DFT results

| Compound | Symmetry | Theory | Result | lab value |
|---|---|---|---|---|
| CuMg(SeO3)2 | C2/m | DFT-r2SCAN | distance to the next valence band of its spin 0.14 eV | - |
| Sc2PdCu2 | P4/mbm | DFT-r2SCAN | interband ε2 (0.5 eV) 92; interband ε2 (0.75 eV) 47; interband ε2 (1 eV) 27; interband ε2 (1.25 eV) 22; interband ε2 (1.5 eV) 20; interband ε2 (2 eV) 9.2 | - |
| Ba3Rb2Br8 | C2/m | r²SCAN+rVV10 | energy above hull 114 meV/atom; cohesive energy 3.82 eV/atom; density 3.37 g/cm³ | - |
| CoMnZrP2 | I-4m2 | DFT-r2SCAN | plasma frequency 3.79 eV; rms Fermi velocity 3.82 ×10⁵ m/s; resistivity times mean free path 13.8 ×10⁻¹⁶ Ω m²; lowest plasma frequency 3.43 eV; highest plasma frequency 4.42 eV; resistivity times mean free path along best axis 10.9 ×10⁻¹⁶ Ω m² | - |
| Fe3NiIr2 | Cmmm | DFT-r2SCAN | plasma frequency 4.12 eV; rms Fermi velocity 4.06 ×10⁵ m/s; resistivity times mean free path 12.4 ×10⁻¹⁶ Ω m²; lowest plasma frequency 3.06 eV; highest plasma frequency 5.59 eV; resistivity times mean free path along best axis 7.27 ×10⁻¹⁶ Ω m² | - |
| Pt3Pd2 | I4/mmm | DFT-r2SCAN | mean Bader charge (Pd) 0.14 e; mean Bader charge (Pt) -0.09 e | - |
| ScMgZr6 | Amm2 | DFT-r2SCAN | reflectance (450 nm) 59 %; reflectance (550 nm) 59 %; reflectance (633 nm) 57 %; reflectance (650 nm) 57 % | - |
| C7H9NO4S | P-1 | r²SCAN+rVV10 | volume 8.7 Å³ per atom | volume = 9.14 Å³/atom (295 K, diffraction) |